| Compound | Symmetry | Case | Theory | Result | expt. |
|---|---|---|---|---|---|
| As4 Ba3 Cd2 | C2/m, No. 12 | biaxially strained by -1% in the (100) plane | PBE | lattice constant a 17.31 angstrom; b-axis lattice constant 4.599 angstrom; lattice parameter c 7.329 angstrom; theoretical density 5.738 g/cm^3; mean nearest-neighbour (NN) spacing 2.905 angstrom; minimum distance from Ba to its nearest neighbors 3.327 angstrom | As4 Ba3 Cd2 (C2/m): a = 17.089, b = 4.608, c = 7.304 Å (single crystal, 296 K, single-crystal X-ray diffraction, on the paper's own axes) |
| O9 Pb2 Sn1 Ti3 | P4/mmm, No. 123 | - | PBE | lattice constant a 3.962 angstrom; lattice parameter c 11.88 angstrom; theoretical density 7.307 g/cm^3; mean nearest-neighbour (NN) spacing 2.141 angstrom; minimum distance from Sn to its nearest neighbors 2.784 angstrom; maximum first-shell Sn–neighbour separation r_max 2.801 angstrom | - |
| Ge4 O1 S3 | Pm, No. 6 | -0.8% [010] uniaxial strain | rev-vdW-DF2 | lattice constant a 4.458 angstrom; b-axis lattice constant 3.485 angstrom; lattice parameter c 10.20 angstrom; theoretical density 4.224 g/cm^3; mean nearest-neighbour (NN) spacing 2.262 angstrom; minimum distance from Ge to its nearest neighbors 1.966 angstrom | - |
| ordered Mo0.25W0.75S2 | R3m, No. 160 | - | PBE+D3(BJ) | lattice constant a 6.313 angstrom; lattice parameter c 18.07 angstrom; theoretical density 7.221 g/cm^3; mean nearest-neighbour (NN) spacing 2.404 angstrom; minimum distance from S to its nearest neighbors 2.403 angstrom; maximum first-shell S–neighbour separation r_max 2.410 angstrom | - |
| ordered W0.5Mo0.5S1.25Se0.75 | - | isolated sheet, +3.6% in-plane uniaxial strain perpendicular to the shortest lattice vector | r2SCAN | lattice constant a 3.210 angstrom; b-axis lattice constant 11.60 angstrom; mean nearest-neighbour (NN) spacing 2.441 angstrom; thickness d from the bottommost to the topmost atom 3.273 angstrom; minimum distance from Se to its nearest neighbors 2.522 angstrom; maximum first-shell Se–neighbour separation r_max 2.569 angstrom | - |
| Hf2 O8 Si1 Ti1 | Cmm2, No. 35 | biaxially strained by +2% in the (100) plane | PBE | lattice constant a 6.513 angstrom; b-axis lattice constant 6.748 angstrom; lattice parameter c 6.230 angstrom; theoretical density 6.804 g/cm^3; mean nearest-neighbour (NN) spacing 1.928 angstrom; minimum distance from Si to its nearest neighbors 1.807 angstrom | - |
| Ir2ZnB2 | I4/mmm | -3.6% biaxial strain in the (001) plane | PBE | lattice constant a 2.881 angstrom; lattice parameter c 13.38 angstrom; theoretical density 14.10 g/cm^3; mean nearest-neighbour (NN) spacing 2.210 angstrom; minimum distance from Ir to its nearest neighbors 2.142 angstrom; maximum first-shell Ir–neighbour separation r_max 2.142 angstrom | unstrained Ir2ZnB2 (I4/mmm): a = 2.963, c = 12.621 Å (diffraction) |
| cubic TiS2 | Fd-3m | - | PBE | lattice constant a 9.817 angstrom; theoretical density 3.145 g/cm^3; mean nearest-neighbour (NN) spacing 2.433 angstrom; minimum distance from Ti to its nearest neighbors 2.433 angstrom; maximum first-shell Ti–neighbour separation r_max 2.433 angstrom | TiS2 (P-3m1): density = 3.22 g/cm³ (293 K) |
| Ni16 Os7 Sc6 | Fm-3m, No. 225 | - | PBE | lattice constant a 11.78 angstrom | - |
| Mo1 S3 Se1 Sn1 | P3m1, No. 156 | at 6 GPa | PBE+D3(BJ) | lattice constant a 3.337 angstrom; lattice parameter c 11.32 angstrom; theoretical density 5.929 g/cm^3; mean nearest-neighbour (NN) spacing 2.495 angstrom | - |
| Al1 Rh4 Sb1 Zr2 | R-3m, No. 166 | biaxially strained by -2% in the (0001) plane | r2SCAN | lattice constant a 4.396 angstrom; lattice parameter c 23.36 angstrom; theoretical density 9.467 g/cm^3; mean nearest-neighbour (NN) spacing 2.652 angstrom; minimum distance from Sb to its nearest neighbors 2.853 angstrom; maximum first-shell Sb–neighbour separation r_max 3.232 angstrom | - |
| Cl6 Rb2 W1 | Fm-3m, No. 225 | at 1.5 GPa | PBE | lattice constant a 9.870 angstrom; theoretical density 3.920 g/cm^3; mean nearest-neighbour (NN) spacing 2.625 angstrom; minimum distance from Cl to its nearest neighbors 2.378 angstrom; maximum first-shell Cl–neighbour separation r_max 2.378 angstrom; ΔV/V -9.402 % | Cl6 Rb2 W1 (K2PtCl6 type, Fm-3m) at ambient pressure: a = 10 Å (X-ray powder diffraction) |
| ordered MnS0.5Se0.5 | R-3m, No. 166 | non-spin-polarized | PBE | lattice constant a 3.437 angstrom; lattice parameter c 16.51 angstrom; theoretical density 6.517 g/cm^3; mean nearest-neighbour (NN) spacing 2.313 angstrom | - |
| Cr1 N3 Nb1 Ti1 | P-3m1, No. 164 | - | PBEsol | lattice constant a 3.008 angstrom; lattice parameter c 14.41 angstrom; theoretical density 6.903 g/cm^3; mean nearest-neighbour (NN) spacing 2.096 angstrom; minimum distance from N to its nearest neighbors 2.053 angstrom; maximum first-shell N–neighbour separation r_max 2.177 angstrom | - |
| As2 C1 Ge1 Se5 | P3m1, No. 156 | - | rev-vdW-DF2 | lattice constant a 3.745 angstrom; lattice parameter c 15.26 angstrom; theoretical density 5.638 g/cm^3; mean nearest-neighbour (NN) spacing 2.604 angstrom | - |
| Br1 Cl2 La1 | Pm, No. 6 | +1.5% [100] uniaxial strain | PBEsol | lattice constant a 7.613 angstrom; b-axis lattice constant 4.335 angstrom; lattice parameter c 7.608 angstrom; theoretical density 4.389 g/cm^3; mean nearest-neighbour (NN) spacing 2.950 angstrom; minimum distance from La to its nearest neighbors 2.900 angstrom | - |